{"formula": "Pd5TlSb3", "sg": "Cmcm", "xc": "DFT-r2SCAN", "V/N [Å3/atom]": 21}
{"formula": "Fe7N2Pt", "sg": "P4/mmm, tetragonal", "xc": "DFT-r2SCAN", "enthalpy of formation [eV per atom]": -0.1}
{"formula": "AlFe3Pt4(001) surface", "sg": "Pmmm, orthorhombic", "xc": "DFT-r2SCAN", "surface energy per unit area [J/m²]": 2.1}
{"formula": "beta′-Cu4Ti", "xc": "DFT-r2SCAN", "Wulff-averaged surface energy [J/m²]": 1.906, "equilibrium morphology flatness": 1, "degree of elongation of the equilibrium particle shape": 1.01, "degree of sphericity of the equilibrium crystal habit": 0.94, "5 nm particle formation energy [eV per atom]": 0.103}
{"formula": "PbPt5Si(001) surface", "sg": "P4/mmm, tetragonal", "xc": "DFT-r2SCAN", "remark": "on the Pt side of (001), next to Pt", "r2SCAN activation energy for dissociation of adsorbed H2O [eV]": 0.74, "r²SCAN barrier height E_b for dissociative chemisorption of gaseous H2O [eV]": 0.26, "r²SCAN co-adsorption energy of adjacent H2O fragments [eV]": -0.28, "r2SCAN TS energy for H2O dissociation relative to the gas-phase molecule and clean surface [eV]": 0.257}
{"formula": "CuNi2O4", "sg": "I41/amd, tetragonal", "xc": "DFT-r2SCAN", "largest site-resolved magnetic moment [μ_B]": 0.80, "magnetization [T]": 0.17, "absolute spin polarisation at the Fermi level [%]": 100}
{"formula": "Br8Mg3Na2", "sg": "R-3m, rhombohedral", "xc": "DFT-r2SCAN", "density [g/cm³]": 3.43, "decomposition energy ΔE_d (compound minus competing phases) [meV per atom]": 16, "cohesion energy [eV per atom]": 3.11}
{"formula": "Bi2Ca", "sg": "C2/m, monoclinic", "xc": "r²SCAN+rVV10", "V/N [Å3/atom]": 34, "experiment": "Bi2Ca (Cmcm): volume = 30.82 Å³/atom (diffraction)"}
{"formula": "C3GaZr4", "sg": "P63/mmc, hexagonal", "xc": "DFT-r2SCAN", "density [g/cm³]": 6.48, "decomposition energy ΔE_d (compound minus competing phases) [meV per atom]": -3, "cohesion energy [eV per atom]": 6.99, "total DOS at the Fermi energy [per eV per atom]": 0.18}
{"formula": "AsCl4Cs10S8Sb", "sg": "Imm2, orthorhombic", "xc": "HSEsol", "calculated energy band gap [eV]": 3.4}
{"formula": "Cd2O8Ti3", "sg": "C2/m, monoclinic", "xc": "DFT-HSE06", "calculated E_g (direct) [eV]": 4.31, "calculated band gap including spin-orbit coupling [eV]": 4.18, "density [g/cm³]": 5.29, "decomposition energy ΔE_d (compound minus competing phases) [meV per atom]": 4}
{"formula": "Co3Pd4(112) surface", "sg": "C2/m, monoclinic", "xc": "DFT-r2SCAN", "r2SCAN-calculated energy of nondissociative adsorption of CH4 [eV]": -0.10}
{"formula": "BaMg2O3", "sg": "Cmc21, orthorhombic", "case": "no spin", "xc": "DFT-r2SCAN", "enthalpy of formation [eV per atom]": -2.8}
{"formula": "Ba3Pd6In5", "sg": "Immm", "xc": "DFT-r2SCAN", "magnetic moment per atom [μB/atom]": 0.0}
{"formula": "InGa3O6", "sg": "Cm", "xc": "DFT-r2SCAN", "remark": "or more", "hole effective mass in the heaviest direction [mₑ]": 50}
{"formula": "changchengite (BiIrS)", "xc": "r²SCAN+rVV10", "K_0 [GPa]": 144}
{"formula": "ordered ZnTe0.75Se0.25", "sg": "P-43m, cubic", "case": "Bi dopant on a Te site", "xc": "the study of a defect (r²SCAN+rVV10, against HSE06's band edges, with one trapped carrier's self-interaction removed)", "formation energy of the defect with the Fermi level at mid-gap, under growth conditions that favour it [eV]": 0.91}
{"formula": "rock-salt yttrium monophosphide(100) surface", "xc": "r²SCAN+rVV10", "work function Φ [eV]": 4.1}
{"formula": "HfTe3 (hafnium tritelluride)", "sg": "P21/m, monoclinic", "case": "(10-2) face", "xc": "DFT (LDA)", "surface energy per unit area [J/m²]": 0.3}
{"formula": "HfTi5C4", "sg": "C2/m", "xc": "DFT-r2SCAN", "magnetic moment per atom [μB/atom]": 0.0}
{"formula": "CoCuSb2", "sg": "P-3m1", "case": "(0001) surface", "xc": "DFT-r2SCAN", "work function Φ [eV]": 4.4}
{"formula": "CaSn2F6", "sg": "P-1", "xc": "r²SCAN+rVV10", "elastic shear modulus [GPa]": 17, "Young's modulus [GPa]": 42}
{"formula": "O7Se9Zr8", "sg": "R3, rhombohedral", "case": "no spin", "xc": "r²SCANh", "calculated energy band gap [eV]": 2.2}
{"formula": "BS5Ta4", "sg": "C2/m, monoclinic", "xc": "r²SCAN+rVV10, harmonic", "minimum optical phonon frequency at q = 0 (r2SCAN, imaginary given as negative) [cm-1]": 82, "ω_max(Γ) (r2SCAN, no LO-TO splitting) [cm-1]": 802, "minimum r2SCAN phonon frequency at cell-doubling zone-boundary points (negative if imaginary) [cm-1]": 40, "max. imag. phonon freq. (r2SCAN, listed as negative, 0 if none) [cm-1]": 0, "maximum phonon energy ħω_max (r²SCAN) [cm-1]": 803, "first moment of the normalized r2SCAN phonon density of states [cm-1]": 267}